1. marcasite-type OsP₂: DFT-r2SCAN mean atomic volume 14.8 Å^3/atom [lab value: volume 14.64 Å³/atom (diffraction)]